Calculated properties

[DFT-r2SCAN] Al2Rh3Sc(11-20) surface [P-3m1]: surface energy γ = 2.0 J/m²
[DFT-HSE06] Ca2P2Sr [P-3m1]: calculated smallest direct gap = 2.74 eV, calculated electronic band gap Eg with SOC included = 2.32 eV
[r2SCAN+rVV10] Se6Ta2Zr [C2/m]: crystallographic density Dx = 7.39 g/cm3, ΔE vs. competing phases = 41 meV atom⁻¹, cohesive energy (E_coh) = 5.43 eV atom⁻¹, electronic density of states at the Fermi level N(EF) = 0.47 per eV per atom
[DFT-HSE06] Cu2ZnGeTeS3 [Cm]: calculated VBM–CBM gap = 1.2 eV
[a learned potential, Reuss's bound at 300 K, on a structure that the potential relaxed and DFT didn't] AlMgO4Sc [R3m]: Reuss-averaged bulk modulus BR at room temperature (ML potential) = 177.3 GPa; vs experiment: AlMgO4Sc (rhombohedral YbFe2O4-type layered, R-3m): bulk modulus 143 GPa (300 K, high-pressure synchrotron powder XRD)
[an optimally tuned hybrid (PBE-based)] CaSc2O4 (calcium scandate) [Pnma]: calculated Eg^dir − Eg (optimally tuned hybrid) = 0.00 eV, tuned amount of Fock exchange in the short range = 27.3 %, mean-square spread of the Wannier orbital chosen for optimal tuning = 1.10 Å²
[diffusion Monte Carlo on cohesion (with LDA's fixed nodes)] Cs2Mg3Te4 [Ibam]: diffusion Monte Carlo cohesive energy = 3.02 eV atom⁻¹
[DFT-r2SCAN] cubic AlF6K2Li: atomic volume = 12 A^3/atom; vs experiment: volume 12.06 Å³/atom (diffraction)
[DFT-r2SCAN] ZrMn4Si2 [P42/mnm]: formation enthalpy = -0.5 eV atom⁻¹
[DFT-r2SCAN] β-magnesium molybdate(110) surface: surface energy γ = 0.3 J/m²
[DFT-HSE06] Bi4Mn3O12Sc [C2] (remark: the magnetic order is undecided): maximum on-site magnetic moment = 3.32 μ_B, μ0M = 0.55 T, energy by which FM order is favored over the best competing order = 0.0 meV per magnetic atom
[DFT-r2SCAN] O5Sc2Sr2 [C2/m]: shear modulus G = 46 GPa, Young's modulus E = 117 GPa
[HSEsol] K2MgSiSe4 [I-42m]: formation enthalpy = -1.2 eV atom⁻¹
[r2SCAN+rVV10] cryolite-type sodium aluminum hexahydride: atomic volume = 11 A^3/atom; vs experiment: volume 10.59 Å³/atom (diffraction)
[r2SCAN+rVV10] YInSe2 [R-3m]: crystallographic density Dx = 5.36 g/cm3, ΔE vs. competing phases = 33 meV atom⁻¹, cohesive energy (E_coh) = 4.60 eV atom⁻¹
[PBEsol+DMFT at 600 K with a fixed double counting] BeFePt2 [I4/mmm], double counting: fixed, bands: pbesol, kelvin: 600: spectral weight on magnetic ions normalised to the total at the poorer edge of the DMFT energy gap, assigned 0 if there is no gap or a broad band sets it = 0.00 %
[spin-polarised G₀W₀@HSE06] Li3CrO4 (lithium chromate(V)) [Pmn2_1]: height of the lowest empty d state above the conduction band bottom from one-shot GW on top of HSE06 = 0.00 eV
[DFT-r2SCAN] Ruddlesden–Popper La2Na2O10Ti3: shear modulus G = 67 GPa, Young's modulus E = 173 GPa
[r2SCAN+U] Ge2MoO6 [C2/c]: maximum on-site magnetic moment = 1.07 μ_B, μ0M = 0.20 T, energy by which FM order is favored over the best competing order = 1 meV per magnetic atom
[r2SCAN+rVV10] Cs2HgSe2 [Pbam]: atomic volume = 40 A^3/atom; vs experiment: volume 39.83 Å³/atom (100 K, diffraction)
[the RPA on formation and cohesion (on r2SCAN's orbitals)] La2Ni [C2/m]: formation energy in the random phase approximation = -0.14 eV atom⁻¹
[r2SCAN+rVV10] MnC4N4H20Te2 [P-1]: formation enthalpy = -0.3 eV atom⁻¹
[DFT-r2SCAN] Lu3Ni6Si2 [Im-3m]: crystallographic density Dx = 9.78 g/cm3, ΔE vs. competing phases = -17 meV atom⁻¹, cohesive energy (E_coh) = 5.25 eV atom⁻¹, electronic density of states at the Fermi level N(EF) = 0.27 per eV per atom
[DFT-r2SCAN] glaserite-type Tl2MoO4 [P-3m1]: atomic volume = 20 A^3/atom; vs experiment: volume 19.68 Å³/atom (350 K, diffraction)